Calculations on CO2 [#166] (under 6 GPa) with r²SCAN+D3(BJ) yield a theoretical E_g^dir of 8.015 eV.

Calculations on Ag3SO4F [P-43m] with HSE06 yield a lowest zone-center optical phonon frequency (negative if imaginary) of 42.56 1/cm.

Calculations on Al4Te4BrClI2 [P1] with HSE06+D3(BJ) yield an E_form of -0.85 eV per atom.

With GGA-PBEsol, we obtain for SrSn4Se5 [Immm] an E_form of -0.76 eV per atom.

With LDA, we obtain for SrNaSb [#216] (remark: without LO-TO splitting) a top zone-centre optical mode of 147 1/cm.

With r²SCAN+rVV10, we obtain for GaAl2InTeSe3 [#8] (remark: doubtful: it includes the strain energy of another functional's geometry) an excess enthalpy over a mechanical mixture of Cm InGa3TeSe3 and Cm InAl3TeSe3 of -14.84 meV per atom.

With LDA, we obtain for SnFeCo2 [#123] a magnetic moment per atom of 1.30 μB per atom. As measured, SnFeCo2 (Fm-3m) has a saturation moment per atom of 1.295 μB (film, 5 K, magnetometry).

Calculations on Mo2ZrC [#65] (in the ZrTa2C lattice) with r²SCAN+SOC yield an electronic DOS in a window of about ±0.2 eV centered on the Fermi energy of 0.862 states/eV per atom and an average Fermi velocity of 3.048 10⁵ m/s.

With PET-OMat-S (machine-learned potential), we obtain for FePd3Mn4 [#123] a stiffness matrix element C44 of 78.41 GPa, a VRH Poisson's ratio of 0.323, an isotropic aggregate V_P of 4.486 km s⁻¹, an isotropic aggregate V_S of 2.296 km s⁻¹ and a Debye characteristic temperature from elastic data of 315.9 K.

With AM05, we obtain for ScLiFr2Br2Cl4 [#139] an E_form of -1.90 eV per atom.

Calculations on GaSe [#58] with r²SCAN yield a lowest zone-center optical phonon frequency (negative if imaginary) of 53.08 1/cm, a Tr(κ_L)/3 at 300 K of 6.510 W/m-K and an average lattice thermal conductivity of the isotopically pure crystal at 300 K of 6.633 W/m-K. In the lab, GaSe (P-6m2) shows a thermal conductivity of 2 W/(m K) (single crystal, along c, 300 K, read from curves of Guseinov & Rasulov 1966).

With r²SCAN+SOC, we obtain for TaBiO4 [#5] a volume of 15.3 A^3/atom. Experimentally, TaBiO4 (Pnna) has a volume of 13.72 Å³/atom (diffraction).

Calculations on CaZn2Al2 [P4/mmm] with optPBE-vdW (remark: without LO-TO splitting) yield a top zone-centre optical mode of 289 1/cm.

Calculations on Ga2PtRhTi2 [#187] (under biaxial strain of +2.4% in the (0001) plane, other dimensions fixed) with GGA-PBEsol (remark: without LO-TO splitting) yield a top zone-centre optical mode of 287 1/cm.

With PET-MAD-S 1.6+D3(BJ) (machine-learned potential), we obtain for Bi4As2Se3 [#164] a lowest zone-center optical phonon frequency (negative if imaginary) of 21.68 1/cm.

With rMS-RPBEl, we obtain for YZr3N4 [Cmmm] an electronic DOS in a window of about ±0.2 eV centered on the Fermi energy of 0.268 states/eV per atom.

Calculations on Al3Cu3NbTa [#99] (biaxially strained by +1.5% in the (001) plane) with HSEsol yield an electronic DOS in a window of about ±0.2 eV centered on the Fermi energy of 0.352 states/eV per atom, a strain energy per atom of 4.580 meV per atom and a mean in-plane normal stress in the tension-positive convention of 3.212 GPa.

With r²SCAN, we obtain for In2K3I5 [#12] a conduction-band effective mass of 0.60 m_e.

Calculations on RhIrCuW [#119] with PET-OMat-S (machine-learned potential) yield a Hill shear modulus of 117.1 GPa, an E_Hill of 306.5 GPa, a stiffness matrix element C11 of 352.4 GPa, a stiffness matrix element C12 of 207.2 GPa, a stiffness matrix element C13 of 222.7 GPa and a stiffness matrix element C33 of 404.8 GPa.

Calculations on ZnHgMg2Te4 [#160] with GGA-PBEsol yield a lowest zone-center optical phonon frequency (negative if imaginary) of 19.07 1/cm and a κ_lat ⊥ c at 300 K of 2.630 W/m-K.

Calculations on BaSr3H4P4 [Imm2] with HSE06 yield a lowest zone-center optical phonon frequency (negative if imaginary) of -317.8 1/cm.

Calculations on PbSi5C6 [P31m] with GGA-PBEsol yield a theoretical E_g^dir of 2.466 eV.

With r²SCAN, we obtain for Fr6Se2IBr [#187] (biaxially strained by -1% in the (0001) plane) an ε_⊥ (normal to the (0001) plane) of 0.742 %.

Calculations on AgCuCl2 [#115] with r²SCAN yield an E_form of -0.56 eV per atom.